Fe₄YP₂ (space group P4₂/mnm, No. 136) by r²SCAN => average volume per atom 13.9 Å3/atom
IrYSi (space group Pnma, No. 62) by r²SCAN => average volume per atom 17.9 Å3/atom
IrSnSe (space group Pbca, No. 61) by r²SCAN => average volume per atom 20.2 Å3/atom
Bi₂In₅Te (space group Cm, No. 8) by r2SCAN+rVV10 => average volume per atom 29.1 Å3/atom
In₂MgGe₃Te₂ (space group C2, No. 5) by r²SCAN => average volume per atom 30.7 Å3/atom
BeAg₂GeSe₄ (space group I-4, No. 82) by r²SCAN => average volume per atom 23.0 Å3/atom
TaSbO₄ (space group Pbcn, No. 60) by r2SCAN+rVV10 => average volume per atom 14.0 Å3/atom; vs measured: TaSbO4 (Pnna): volume = 13.37 Å³/atom (diffraction)
Bi3TiNbO9 (space group P21) by r²SCAN => average volume per atom 13.3 Å3/atom